DFT results

crystal  symmetry  case  theory  remark  result  measured
zinc-blende boron nitride  -  -  GLLB-SC  -  mean electron mass 0.39 electron masses  -
WCo3CuAl3  P4mm  -  HSE06 hybrid DFT  -  density of states within about 0.2 eV of the Fermi level 0.343 states/eV per atom; spin polarisation near the Fermi level 16.77 %; largest spin moment on one atom 2.224 μB  -
Ni₃CuAl₂  P3m1  under biaxial strain of -2.4% in the (112̄0) plane  r2SCAN meta-GGA  -  lattice constant a 2.605 Å; lattice constant c 11.50 Å; density 7.051 g/cm³; mean distance to the nearest neighbour 2.399 Å; shortest distance from Ni to its first shell of neighbours 2.383 Å; longest distance from Ni to its first shell of neighbours 2.699 Å  -
Al₅N₃PSb  R3m  fixed Al₅N₃PAs cell  HSE06 hybrid DFT  -  density of states within about 0.2 eV of the Fermi level 0.124 states/eV per atom  -
Mn2Fe3Pt2Co  Pmm2  -  HSE06 hybrid DFT  -  net moment 2.52 μB per atom  -
HfFeAs  P6̄2m  -  PBEsol+SOC  not the ground state  density of states within about 0.2 eV of the Fermi level 0.565 states/eV per atom; largest spin moment on one atom 1.133 μB; largest orbital moment on one atom, in size 0.043 μB  -
TeSeO4  Ima2  -  GGA-PBEsol  -  volume 15.3 Å³ per atom  TeSeO4 (P1): volume = 15.14 Å³/atom (diffraction)
CuAgAl₂Te₄  Aem2  -  PET-MAD-S 1.6 (machine-learned potential)  -  shear modulus (Hill average) 17.50 GPa; Young's modulus (Hill average) 46.76 GPa; highest zone-centre vibration of the computed cell 329.8 cm⁻¹; energy relative to the I-4 order 38.15 meV/atom; Poisson's ratio (Hill average) 0.336; longitudinal speed of sound in a polycrystal 3.680 km/s  -
InS  Pnnm  +1% uniaxial strain along [001]  PBEsol+D3(BJ)  doubtful  mean electron mass 0.45 electron masses  unstrained InS (orthorhombic, Pnnm): electron mass = 0.4 m_e
CaZnGe₂O₆  R3̄  -  GGA-PBEsol  -  energy of formation -1.99 eV per atom  -
YSc₂In₂N₅  C2/c  -  LAK  doubtful: it includes the strain energy of another functional's geometry  energy relative to the Imm2 order -2.045 meV/atom  -
NaNbS2  P-6m2  -  r2SCAN meta-GGA  -  shear modulus (Hill average) 47.99 GPa; Young's modulus (Hill average) 120.6 GPa; elastic constant C11 173.5 GPa; elastic constant C12 52.77 GPa; elastic constant C13 34.17 GPa  -
LaCuAuSn₂  I4̄m2  -  PBEsol+D3(BJ)  -  density of states within about 0.2 eV of the Fermi level 0.273 states/eV per atom  -
CaZrNb₂O₈  I4̄m2  shear strain of +1.5% between the [110] and [001] directions  HSE06 hybrid DFT  -  theoretical band gap 4.82 eV  -
LiInGeS₄  I4̄  -  HSE06 hybrid DFT  -  energy of formation -0.77 eV per atom  -
CH₂ClI  Pna2₁  +1% biaxial strain parallel to (001), zero out-of-plane strain  r2SCAN meta-GGA  -  theoretical smallest direct gap 3.806 eV  -
Cs₂KMoCl₆  Fm3̄m  -  GGA-PBEsol  -  largest spin moment on one atom 2.374 μB; Poisson's ratio (Hill average) 0.315; longitudinal speed of sound in a polycrystal 3.106 km/s; transverse speed of sound in a polycrystal 1.614 km/s; elastic Debye temperature 171.7 K  -
full-Heusler FeCo₂Ga  -  at a pressure of 6 GPa  GGA-PBEsol  -  volume 11.0 Å³ per atom  FeCo2Ga (Fm-3m) at ambient pressure: volume = 11.80 Å³/atom (diffraction)
CoTiCl₆  R3̄  fixed MnTiCl₆ cell  DFT-LDA  -  net moment 0.38 μB per atom  -
MgAg₅  P6̄2m  -  MACE-MPA-0 (machine-learned potential)  -  volume 18.1 Å³ per atom  -
L12 VPt₃  -  under biaxial strain of +3% in the (001) plane  LDA (VWN)  doubtful  mean Fermi velocity 2.395 10⁵ m/s  -
AuBi3O6  P2/m  -  optB88-vdW+U  doubtful  hole mass (harmonic mean over directions) 1.401 m_e  -
TaRuCo2  P4/mmm  +2.4% uniaxial strain along [100], other dimensions held  PET-OMAD-S (machine-learned potential)  -  lowest optical phonon at the zone centre (negative if imaginary) 143.1 cm⁻¹  -
Ge₂Bi₂S₅  P3̄m1  -  DFT-LDA  -  volume 21.9 Å³ per atom  -
Pb2HgS3  I4/mmm  -  DFT-LDA  doubtful: it includes the strain energy of another functional's geometry  energy of formation -0.41 eV per atom  -
NiWSe₄  P2/c  uniaxial strain ∥ [100]: +0.75%  HSE06 hybrid DFT  -  theoretical band gap 0.00 eV  -
Y₂ZnN  Cmcm  -  PET-OMat-S (machine-learned potential)  -  bulk modulus 82 GPa  -
ordered Ge₀.₈₇₅Si₀.₁₂₅  P4̄m2  uniaxial strain ∥ [100]: +2%  r2SCAN meta-GGA  without LO-TO splitting  top optical phonon 394 cm⁻¹  -
MnFeSi₄  P4/mmm  -  GGA-PBEsol  -  energy of formation -0.47 eV per atom  -
InCrGaF₆  C2  -  PET-OMat-S (machine-learned potential)  -  bulk modulus 29 GPa  -
Hf₂SnS₅Se  P3m1  -  DFT-LDA  -  energy of formation -1.33 eV per atom  -
CaAg₆Si₂  P4/mmm  -  GGA-PBEsol  doubtful  shear modulus (Hill average) 37.05 GPa; Young's modulus (Hill average) 98.96 GPa; elastic constant C12 54.10 GPa; elastic constant C33 143.9 GPa; Poisson's ratio (Hill average) 0.336; longitudinal speed of sound in a polycrystal 4.426 km/s  -